Crystal & Space group & Case & Method & Calculated smallest direct gap [eV] & experiment \\
\hline
ordered Mg$_{0.5}$Zn$_{0.5}$SnO$_{3}$ & No. 146 & +3% biaxial strain parallel to (11$\bar{2}$0), zero out-of-plane strain & HSE06@PBE & 3.261 & - \\
CdZn5S5Se & P3m1 & +1.6% biaxial strain in the (10-10) plane & PBEsol+D3(BJ) & 1.099 & - \\
ordered Ge$_{2.5}$Si$_{0.5}$N$_{4}$ & No. 6 & -0.5% [010] uniaxial strain & AM05 & 2.593 & - \\
Al4P2AsSb & P-42m & -3.6% uniaxial strain along [110] & B3PW91 & 1.366 & - \\
In5AlP2As4 & Cm & - & HSE06+D3(BJ) & 0.782 & - \\
ordered MgSn$_{0.5}$Si$_{0.5}$As$_{2}$ & No. 82 & -3% biaxial strain parallel to (110), zero out-of-plane strain & PBEsol & 1.267 & - \\
loellingite FeAs$_{2}$ & - & - & revPBE & 0.507 & - \\
PtK$_{2}$H$_{4}$ & No. 139 & - & HSE06 & 3.830 & - \\
TiSiO$_{4}$ & No. 82 & under biaxial strain of +1% in the (110) plane & PBE & 4.132 & - \\
Ba2BiTaO6 & R-3 & - & HSE06@PBE & 3.792 & Ba2BiTaO6 (R-3): band gap = 3.2 eV (film, 40 nm, optical absorption) \\
scheelite-type ZrSiO$_{4}$ & - & under biaxial strain of +1% in the (100) plane & PBE0@PBE & 7.207 & - \\
sphalerite (ZnS) & - & -1.6% [110] uniaxial strain & GW (G₀W₀@PBE) & 3.074 & unstrained ZnS (zinc-blende, F-43m): band gap = 3.67 eV (298 K, direct, optical absorption) \\